Calculated properties

When the (001) surface of stishovite (SiO2) [P42/mnm] (16.2 Å film) is calculated with r2SCAN meta-GGA, the theoretical band gap is 3.36 eV. When bulk SiO2 (P42/mnm) is measured, the optical gap is 8.75 eV (single crystal, 290 K, optical absorption threshold). When LuNaS2 (11-20) [R-3m] (7.6 Å film) is calculated with r2SCAN meta-GGA, the theoretical band gap is 2.98 eV. When a sheet of HfPtS2Te2 is calculated with DFT (PBEsol) (remark: doubtful: the gap is so narrow that the bands may be crossed or inverted), the theoretical band gap is 0.02 eV. When chalcopyrite SnBeAs2 (110) [I-42d] (11.9 Å film) is calculated with PBEsol+D3(BJ), the theoretical band gap is 0.32 eV. When Sb2S3 [Pnma] is calculated with PBE0@PBE, the theoretical band gap is 2.34 eV. Experiment gives it a band gap of 1.7 eV (orthorhombic stibnite, single crystal, optical absorption). When ZrO2 (100) [Pca2_1] (7.9 Å film) is calculated with DFT (PBEsol), the theoretical band gap is 3.57 eV. Measurements on bulk ZrO2 (phase not stated) find a band gap of 5.8 eV (indirect). We ran HSE06@PBE on a sheet of 2H-SnS2 [P-3m1] (2 layers) and found that its theoretical band gap is 2.29 eV. When SnS2 (P-3m1) is measured, the band gap is 2.27 eV (monolayer). We ran DFT-LDA on Al2CuAu (100) [P2_1/m] (12.4 Å film) and found that its theoretical band gap is 0.00 eV. When LiGeNO [Pca2_1] is calculated with PBE+D3, the theoretical band gap is 3.53 eV. We ran DFT (PBE) on the (10-10) surface of KBiS2 [R-3m] (10.8 Å film) and found that its theoretical band gap is 0.00 eV. In the lab, bulk KBiS2 (R-3m) shows a band gap of 1.55 eV (powder, diffuse reflectance). We ran DFT (PBE) on the (001) surface of SnF2 [P41212] (15.0 Å film) and found that its theoretical band gap is 3.06 eV. We ran HSE06@PBE on MoHfO5 (010) [Cm] (5.7 Å film) (remark: doubtful: the cells may differ in a second way, such as a distortion that only some of them made, so their differences needn't come from the stated change) and found that its theoretical band gap is 4.12 eV. When ordered Ta0.25Nb0.75N [Imm2] is calculated with BLYP, the theoretical band gap is 0.00 eV. When La5Ca (010) [C2/m] (7.5 Å film) is calculated with BLYP, the theoretical band gap is 0.00 eV. When a (110) thin film of BaTe (about 10 Å thick, with Cd for the outermost Ba) is calculated with DFT (PBE), the theoretical band gap is 0.42 eV. When SiSeS [I212121] is calculated with GW (G₀W₀@PBE), the theoretical band gap is 3.63 eV.